Formula	Space group	Theory	Atomic volume [Å3/atom]	measured
demicheleite-(I) (BiSI)	#62	rev-vdW-DF2	31	volume = 29.62 Å³/atom (diffraction)